Computed values

half-Heusler NiSbTi by vdW-DF-cx -> volume 17.0 Å3/atom; vs experiment: volume = 16.92 Å³/atom (diffraction)
Ba3Se7Th (space group #44), on the r2SCAN+rVV10 structure by HSE06 with spin-orbit coupling -> calculated band gap 1.71 eV
Rh2SnV (space group #139) by rev-vdW-DF2 -> magnetic moment per atom 0.30 μ_B/atom
dimorphite (As4S3) (space group #62) by DFT (PBE) -> calculated lowest direct bandgap 2.35 eV
rocksalt PbTe by vdW-DF3-opt2 -> zone-center transverse-optic mode frequency ωTO 40.3 cm^-1; vs experiment: zone-centre TO phonon = 3.9 meV (far-infrared reflection)
layered perovskite O4RuSr2 by revPBE -> elastic stiffness coefficient c33 200 GPa, elastic stiffness coefficient c44 59.3 GPa, elastic stiffness coefficient c66 52.0 GPa; vs experiment: C33 = 257.2 GPa (tetragonal layered perovskite, single crystal, 4 K, resonant ultrasound spectroscopy), C44 = 65.7 GPa (300 K, resonant ultrasound spectroscopy), C66 = 65.5 GPa (tetragonal layered perovskite, single crystal, 4 K, resonant ultrasound spectroscopy)
spinel Cr2Se4Zn by r²SCAN+D3 (remark: D3 may have made this false) -> spin magnetic moment of Cr 2.90 μ_B; vs experiment: ordered moment = 3 μB (for Cr, 4.2 K)
orthorhombic Br3CsPb (space group #62) by rVV10 (remark: it relaxed far from the starting structure) -> ΔHf -1.32 eV/atom
BaI4O12Pd (space group #1), on the r2SCAN structure by HISS -> calculated band gap 4.87 eV; vs experiment: band gap = 1.97 eV (UV-vis diffuse reflectance)
Hg3Se4Tl2 (space group #15) by rVV10 -> unit cell dimension a 12.302 Å, unit cell dimension b 7.125 Å, c lattice constant 13.606 Å, β 116.99 degrees
tetragonal KN3 by HSE06+D3 -> unit cell dimension a 6.056 Å, c lattice constant 6.959 Å; vs experiment: a = 6.113, c = 7.094 Å (X-ray diffraction)
ClInS4Sb2 (space group #12) by optB88-vdW -> calculated band gap 1.47 eV; vs experiment: band gap = 1.8 eV (UV-vis diffuse reflectance)
CaC2-type C2La by r²SCAN+rVV10 -> volume 16.9 Å3/atom; vs experiment: volume = 16.95 Å³/atom (diffraction)
perovskite O3ScSm by DFT (PBE) -> unit cell dimension a 5.803 Å, unit cell dimension b 8.034 Å, c lattice constant 5.545 Å; vs experiment: a = 5.762, b = 7.967, c = 5.534 Å (diffraction, on the paper's own axes)
BaEr2O5Zn (space group #62) by HSEsol (remark: 4f levels left out) -> calculated lowest direct bandgap 4.67 eV
monoclinic Li2ZrO3 (space group C2/c) by vdW-DF-cx -> volume 10.1 Å3/atom